- gupeiite (Fe₃Si), ferromagnetic: MS1 V/N 10.6 A^3/atom [experimental value: Fe3Si (Fm-3m): volume = 11.34 Å³/atom (diffraction)]
- FeNaCs₂F₆ [Fm3̄m]: HSE06 Hill-averaged shear modulus GH 17.81 GPa, VRH Young's modulus 46.03 GPa, single-crystal elastic constant C11 51.40 GPa, single-crystal elastic constant C12 29.73 GPa, single-crystal elastic constant C44 24.84 GPa, largest atomic spin magnetic moment 4.274 μ_B
- SnIn₄S₄ [Pa3̄]: PET-MAD-S 1.6 (machine-learned potential) E_f -0.66 eV atom⁻¹
- Ru2AgNiAl4 [P4mm]: optB88-vdW V/N 14.0 A^3/atom
- Sr₂SH₂ [P3̄m1]: PET-MAD-S 1.6 (machine-learned potential) bulk modulus 45 GPa
- PbHfSc [P4/nmm]: r2SCAN E_f -0.41 eV atom⁻¹
- ordered Cu₂Cd₀.₅Hg₀.₅I₄ [Amm2]: PBEsol harmonic average of the effective mass of holes over crystal directions 0.428 m₀
- Ni₄Ir [Immm]: r2SCAN net magnetization 0.69 μB per atom
- NbRu2Cu [P4/mmm]: PBEsol E_f -0.08 eV atom⁻¹
- Cd4Zn4Se7Te [P3m1]: HSE06 calculated bandgap energy 0.75 eV
- TaNbC2 [C2/m], R-3m order: PET-OMAD-S (machine-learned potential) configurational energy (Cm ordering taken as zero) 0.034 meV per atom
- Al₄CuCaGe₂ [R3̄m]: PET-OMat-S (machine-learned potential) single-crystal elastic constant C44 38.36 GPa, ν (Hill average) 0.247, polycrystalline longitudinal sound velocity 5.570 km s⁻¹, transverse wave speed cT in a polycrystalline solid 3.229 km s⁻¹, θD from elastic constants 395.6 K
- InHfSc₂ [P4/mmm]: HSE06 calculated bandgap energy 0.00 eV
- In₂Si₂O₇ [C2/m]: HSE06 mass density 5.014 g/cc, average nearest-neighbor distance 1.714 Å, lattice parameter a 6.635 Å, cell length b 8.642 Å, c 4.715 Å, lattice parameter β (conventional cell) 102.9 degrees [experimental value: density = 5112 kg/m³, a = 6.626, b = 8.604, c = 4.707 Å (single crystal, 300 K, single-crystal X-ray diffraction, on the paper's own axes)]
- 1T''-NbTe₂: LAK D(E) averaged from about 0.2 eV below to about 0.2 eV above EF 0.399 states/eV per atom
- RuScNa₂O₆ [Fm3̄m]: MS0 D(E) averaged from about 0.2 eV below to about 0.2 eV above EF 0.340 states/eV per atom
- SnAuSc [Pnma]: PET-MAD-S 1.6 (machine-learned potential) θD from elastic constants 199.5 K
- Nb₂Sn₂PtS₁₀ [P3̄m1]: HSE06+D3(BJ) (remark: doubtful: it includes the strain energy of another functional's geometry) E_f -0.76 eV atom⁻¹
- ordered Cd₀.₈Zn₀.₂Se₀.₂Te₀.₈ [I4̄m2]: PET-OMAD-S (machine-learned potential) (remark: without LO-TO splitting) highest optical phonon frequency at Γ 185 cm^-1
- K4In4As3P [P1]: HSE06 lattice parameter a 5.952 Å, cell length b 8.524 Å, c 8.965 Å, mass density 3.913 g/cc, average nearest-neighbor distance 2.889 Å
- SnFeAgSe₄ [Imma]: r2SCAN (remark: doubtful: the average over energy may be far from the value at the Fermi level itself, and can even change the other way) D(E) averaged from about 0.4 eV below to about 0.4 eV above EF 0.259 states/eV per atom, near-EF spin polarization -28.05 %
- NiAs-type BeTe [P6₃/mmc]: PBEsol E_f 0.06 eV atom⁻¹
- C7H10O5 [P1]: LDA (remark: doubtful) harmonic average of the effective mass of holes over crystal directions 6.166 m₀
- Cd2SSe [R-3m]: r2SCAN E_f -0.67 eV atom⁻¹